{"compound": "metacinnabar (HgS)", "system": "+1% [001] uniaxial strain", "method": "r2SCAN meta-GGA", "remark": "without LO-TO splitting", "maximum zone-center phonon frequency (no LO-TO splitting) [cm-1]": 161, "measured": "HgS (F-43m): highest zone-centre phonon = 177 cm⁻¹ (film, optical spectra)"}
{"compound": "Sn5SSe3Te", "space_group": "R3m, rhombohedral", "method": "r2SCAN meta-GGA", "remark": "without LO-TO splitting", "maximum zone-center phonon frequency (no LO-TO splitting) [cm-1]": 204}
{"compound": "MgLa2TiO6", "space_group": "R-3, rhombohedral", "method": "DFT (PBEsol)", "remark": "without LO-TO splitting", "maximum zone-center phonon frequency (no LO-TO splitting) [cm-1]": 719, "measured": "MgLa2TiO6 (P21/c): highest zone-centre phonon = 722.2 cm⁻¹ (powder, Raman)"}
{"compound": "Ti4PSb3", "space_group": "Cmmm, orthorhombic", "method": "PET-OMat-S (machine-learned potential)", "remark": "without LO-TO splitting", "maximum zone-center phonon frequency (no LO-TO splitting) [cm-1]": 425}
{"compound": "L12 Ni3Fe", "space_group": "Pm-3m, cubic", "system": "-1% [110] uniaxial strain", "method": "r2SCAN meta-GGA", "remark": "without LO-TO splitting", "maximum zone-center phonon frequency (no LO-TO splitting) [cm-1]": 298}
{"compound": "Cu3InSb", "space_group": "P-6m2, hexagonal", "method": "DFT (PBEsol)", "remark": "without LO-TO splitting", "maximum zone-center phonon frequency (no LO-TO splitting) [cm-1]": 214}
{"compound": "Ruddlesden–Popper Sr4Ti3O10", "method": "r2SCAN meta-GGA", "remark": "without LO-TO splitting", "maximum zone-center phonon frequency (no LO-TO splitting) [cm-1]": 737}
{"compound": "Se4O9", "space_group": "R-3, rhombohedral", "system": "-3% biaxial strain parallel to (0001)", "method": "rVV10", "remark": "without LO-TO splitting", "maximum zone-center phonon frequency (no LO-TO splitting) [cm-1]": 704}
{"compound": "KLuO2", "space_group": "P63/mmc", "system": "+2.25% shear strain between [1-100] and [11-20]", "method": "r2SCAN meta-GGA", "remark": "without LO-TO splitting", "maximum zone-center phonon frequency (no LO-TO splitting) [cm-1]": 511}
{"compound": "Cs2RbPF6", "space_group": "Fm-3m, cubic", "method": "r2SCAN meta-GGA", "remark": "without LO-TO splitting", "maximum zone-center phonon frequency (no LO-TO splitting) [cm-1]": 476}
{"compound": "B7N5P2", "space_group": "I-4m2", "method": "PET-OMat-S+D3(BJ) (machine-learned potential)", "remark": "without LO-TO splitting", "maximum zone-center phonon frequency (no LO-TO splitting) [cm-1]": 1111}
{"compound": "MoCu5", "space_group": "Cmmm, orthorhombic", "system": "fixed MoNi5 cell", "method": "EAM (force field)", "remark": "without LO-TO splitting", "maximum zone-center phonon frequency (no LO-TO splitting) [cm-1]": 316}
{"compound": "Ag2Ga2SSe3", "space_group": "C2, monoclinic", "system": "-0.8% biaxial strain parallel to (001)", "method": "HSE06 hybrid DFT", "remark": "without LO-TO splitting", "maximum zone-center phonon frequency (no LO-TO splitting) [cm-1]": 345}
{"compound": "Si2Ge3", "space_group": "C2/m, monoclinic", "method": "r2SCAN meta-GGA", "remark": "without LO-TO splitting", "maximum zone-center phonon frequency (no LO-TO splitting) [cm-1]": 484}
{"compound": "VFe4", "space_group": "I4/mmm, tetragonal", "method": "r2SCAN meta-GGA", "remark": "doubtful; without LO-TO splitting", "maximum zone-center phonon frequency (no LO-TO splitting) [cm-1]": 310}
{"compound": "Te", "space_group": "R-3, rhombohedral", "method": "DFT (PBEsol)", "remark": "without LO-TO splitting", "maximum zone-center phonon frequency (no LO-TO splitting) [cm-1]": 122, "measured": "Te (P3121): highest zone-centre phonon = 141.2 cm⁻¹ (powder, Raman)"}